First-principles data

Within rev-vdW-DF2, Y2InN3 (C2/m, #12) (remark: doubtful: it includes the strain energy of another functional's geometry) is found to have an energy relative to the Immm order of -1.540 meV/atom.
Within LDA, Co5Al2Cu (P3m1) is found to have a magnetic moment of 0.70 μB per atom.
TiWN2 (R-3m) (at 4.5 GPa) was studied in SCAN, where its computed band gap equals 0.00 eV.
Within PBE, LuYAl2O6 (Imm2, #44) (with the lattice vectors of LaYAl2O6) is found to have a mean distance to the nearest neighbour of 2.003 Å and a mean distance from the Lu site to its 12 nearest neighbours of 2.694 Å.
Within SevenNet-0 (machine-learned potential), Cr2Ti2C3Si (P3m1, #156) is found to have a formation energy of -0.47 eV per atom.
Ti4NbN5 (C2/m) was studied in PET-OMAD-S (machine-learned potential), where its volume equals 9.5 Å³ per atom.
Within SevenNet-0 (machine-learned potential), BaSr2Ti3O9 (Cmmm, #65) is found to have a volume of 12.6 Å³ per atom.
Al2InBi3 (P6/mmm, #191) was studied in PBEsol, where its density equals 8.260 g/cm³, its mean distance to the nearest neighbour equals 3.009 Å, its lattice constant a equals 5.541 Å, its lattice constant c equals 6.017 Å and its mean distance from the Al site to its 14 nearest neighbours equals 3.683 Å.
GeSi3O8 (P-4, #81) (+3% uniaxial deformation along [100]) was studied in rigid-ion Morse (force field) (remark: doubtful), where its energy relative to the unstrained cell equals 6.265 meV/atom and its uniaxial stress, positive in tension equals 3.732 GPa.
LiPtO6Cl (P312, #149) was studied in PBE, where its hole mass (harmonic mean over directions) equals 1.733 m_e, its shear modulus (Hill average) equals 30.24 GPa, its Young's modulus (Hill average) equals 79.80 GPa, its elastic constant C11 equals 251.9 GPa and its elastic constant C12 equals 101.5 GPa.
In2GaAlS6 (Cm, #8) was studied in MACE-MPA-0 (machine-learned potential), where its volume equals 21.7 Å³ per atom.
Within PBE+D4, Al2PAs (Cm, #8) is found to have a computed band gap of 1.53 eV.
Experimentally, Sr2InTaO6 (Fm-3m) has a volume of 13.84 Å³/atom (diffraction). Sr2InTaO6 (Fm-3m, #225) was studied in PBEsol, where its volume equals 13.6 Å³ per atom.
Within LAK, V2CP MAX phase is found to have a density of states within about 0.2 eV of the Fermi level of 0.411 states/eV per atom.
cubic cesium lead tribromide (Pm-3m, #221) (+1.6% uniaxial deformation along [111]) was studied in PBEsol (remark: doubtful: the result may have an error that comes from the set-up or the analysis), where its electron effective mass equals 0.19 electron masses.
When BN (P63mc) is measured, a = 2.54 Å (wurtzite, powder, X-ray diffraction) and the density is 3.47 g/cm³ (wurtzite, calculated from X-ray data). w-boron nitride (P63mc, #186) was studied in PBE, where its lattice constant a equals 2.553 Å, its lattice constant c equals 4.222 Å, its density equals 3.458 g/cm³, its mean distance to the nearest neighbour equals 1.566 Å, its shortest distance from B to its first shell of neighbours equals 1.566 Å and its longest distance from B to its first shell of neighbours equals 1.582 Å.
Within PBE+U, α-iron(II) sulfate (+1.2% uniaxial deformation along [100]) is found to have a magnetic moment of 0.67 μB per atom.
W4VN5 (I4/m, #87) (at 3 GPa) was studied in PBE (remark: doubtful), where its density of states within about 0.2 eV of the Fermi level equals 0.525 states/eV per atom and its largest spin moment on one atom equals 1.644 μB.
Within PET-OMat-S (machine-learned potential), SnSi5 (P3m1, #156) is found to have a volume of 22.7 Å³ per atom.
Within PBE, Ba2PbHf3O9 (P4/mmm) (+0.75% biaxial strain in the (110) plane) (remark: doubtful) is found to have a hole mass (harmonic mean over directions) of 1.671 m_e.
Within MACE-MPA-0 (machine-learned potential), LaPb2TaO6 (C2/m, #12) ((001) biaxial strain, ε = -2.4%) is found to have a volume of 15.6 Å³ per atom.
HfTi3V2N6 (Pmm2, #25) was studied in MACE-MPA-0 (machine-learned potential), where its formation energy equals -1.52 eV per atom.
Within SevenNet-0 (machine-learned potential), InGaSbAs (P3m1, #156) is found to have a formation energy of -0.16 eV per atom.
Within HSE06, BaSrHfTiO6 (F-43m) is found to have a computed smallest direct gap of 3.983 eV.
Within PBE, CoPtNi6Si4 (Pm, #6) (+1.6% uniaxial deformation along [010]) is found to have a lattice constant a of 5.094 Å, a lattice constant b of 3.780 Å, a lattice constant c of 7.206 Å, a density of 8.598 g/cm³, a mean distance to the nearest neighbour of 2.330 Å and a shortest distance from Co to its first shell of neighbours of 2.312 Å.
Within PET-MAD-S 1.6 (machine-learned potential), Ta2InC (P63/mmc, #194) is found to have a formation energy of -0.47 eV per atom.
Ga3Te2S (P-3m1, #164) (P3m1 atomic arrangement with 17% mixed pairs) was studied in r2SCAN, where its formation energy equals -0.25 eV per atom.
Within PBEsol, a nanosheet of MgCuClBr3 is found to have a magnetic moment of 0.14 μB per atom.
Ba4PdO6 (R-3c, #167) ((10-10) biaxial strain, ε = +0.8%) was studied in r2SCAN, where its hole mass (harmonic mean over directions) equals 1.392 m_e, its energy relative to the unstrained cell equals 0.888 meV/atom and its mean in-plane stress, positive in tension equals 1.236 GPa.
ScAlN2 (P4/mmm) was studied in revPBE, where its computed smallest direct gap equals 0.824 eV.
Within LAK, HfTa2WC4 (R3m, #160) (remark: doubtful: it includes the strain energy of another functional's geometry) is found to have a formation energy of -0.56 eV per atom.
As measured, Mn (I-43m) has a Poisson's ratio of 0.24 (polycrystal, derived from measured elastic moduli). As measured, Mn (γ) has an ordered moment of 2.3 μB (for Mn, antiferromagnetic state). Mn (Im-3m) was studied in RPBE (remark: not the ground state; doubtful: the cell isn't fully relaxed), where its elastic constant C44 equals 146.0 GPa, its largest spin moment on one atom equals 0.000 μB and its Poisson's ratio (Hill average) equals 0.408.